Computed values

Experimentally, NaMgH3 (Pnma) has a formation enthalpy of -145 kJ/mol (from hydrogen's equilibrium pressures). r²SCAN+rVV10 predicts that NaMgH3 [P63/mmc] has a heat of formation of -0.23 eV/atom.